DFT results

In the lab, Mo2N (I41/amd) shows a volume of 11.76 Å³/atom (diffraction). With DFT (r2SCAN), we obtain for β-Mo$_2$N a volume per atom of 12.0 Å³/atom. Calculations on Al$_2$PAs [P$\bar{4}$m2] with hybrid DFT (HSE06) yield a calculated E$_g$^dir of 2.155 eV. Calculations on indium gallium aluminum selenide (In$_3$Ga$_4$AlSe$_8$) [P3m1] (+1% uniaxial strain along [1-100]) with PBE+D3(BJ) yield a volume per atom of 26.3 Å³/atom. Calculations on In$_2$AlP$_2$Sb [I$\bar{4}$m2] with PET-MAD-S 1.6 (machine-learned potential) yield a lowest optical phonon frequency at Γ (imaginary shown as negative) of 46.99 cm^-1. With DFT-PBEsol, we obtain for zirconium vanadium silicide (ZrVSi$_2$) [Immm] (on the lattice of TiVSi2) an electronic density of states near the Fermi level (within about 0.2 eV) of 0.611 states/eV per atom and an average Fermi velocity of 4.693 10⁵ m/s. Calculations on the Nb-Cu compound NbCu [Pm$\bar{3}$m] with DFT-PBEsol yield an average Fermi velocity of 4.198 10⁵ m/s. In experiments on unstrained CaF2 (Fm-3m), the band gap is 12.0 eV (approximate value). With HSE06@PBE, we obtain for fluorite CaF$_2$ (-3% biaxial strain in the (001) plane, other dimensions held) a calculated E$_g$ of 9.78 eV. With DFT (LDA), we obtain for lanthanum yttrium gallium oxide (LaYGa$_2$O$_6$) [R32] (at 5 GPa) a hole effective mass (harmonic mean over directions) of 1.597 m0.